Computed values

Within GGA-PBEsol, tetramanganese nitride (Mn₄N) (Pm3̄m, #221) ((111) biaxial strain, ε = +2.4%) (remark: doubtful) is found to have a volume of 10 A^3/atom. Measurements on unstrained Mn4N (Pm-3m) find a volume of 11.57 Å³/atom (diffraction). HfNb3 (P4/mmm) was studied in AM05, where its volume equals 19 A^3/atom.